First-principles data

Crystal & Space group & Case & experiment & Theory & Remark & Result \\
\hline
Hf₃Ta₂S₅Se₅ & P3m1 & arsenic-on-sulfur substitution (site 1 of 5), site fraction 1/15 & - & rVV10 & - & density of states within about 0.4 eV of the Fermi level 0.335 states/eV per atom \\
Ag₃VSSe₃ & R3m & - & - & r2SCAN & - & lattice constant a 8.497 Å; lattice constant c 10.91 Å \\
RbKNaSb & F-43m & phosphorus-on-antimony substitution, site fraction 1/8 & - & r2SCAN & - & substitution energy 1.00 eV \\
Ba3IrO6 & C2/m & (010) surface, 9.0 Å film & - & PBEsol & not the ground state; doubtful: the cell isn't fully relaxed & surface energy 0.86 J/m2 \\
BaV3O8 & P21/m & - & a = 7.432, b = 5.549, c = 8.2 Å (monoclinic, powder XRD, on the paper's own axes) & r2SCAN & - & lattice constant a 7.423 Å; lattice constant b 5.530 Å; lattice constant c 8.231 Å \\
NiGe(10-10) slab & P6/mmm & 14.3-Å-thick slab & - & PBEsol & - & surface energy 1.55 J/m2 \\
FePtNi(100) slab & C2 & 8.5-Å-thick slab & - & r2SCAN & - & work function 4.94 eV \\
CdHg₂S₃(100) slab & Imm2 & 10.4-Å-thick slab & - & PBEsol & - & ionization energy 5.65 eV \\